In the lab, CsCl (Pm-3m) at ambient pressure shows a band gap of 8.4 eV (approximate, exciton absorption not clearly separated, optical absorption). When rock-salt CsCl [Fm-3m] (at 3 GPa) is calculated with GW (G0W0 from PBE), the calculated VBM–CBM gap is 7.65 eV.
When Sr2ZrLaO6 [Fm-3m] is calculated with revPBE, the calculated VBM–CBM gap is 0.00 eV.
Experimentally, Sr2InTaO6 (P21/c) has a band gap of 3.84 eV (powder, diffuse reflectance). When Sr2InTaO6 [C2/m] is calculated with HSE06@PBE, the calculated VBM–CBM gap is 5.59 eV.
We ran optB86b-vdW on spinel V3O4 (at the lattice parameters of Fe3O4) and found that its calculated VBM–CBM gap is 0.00 eV.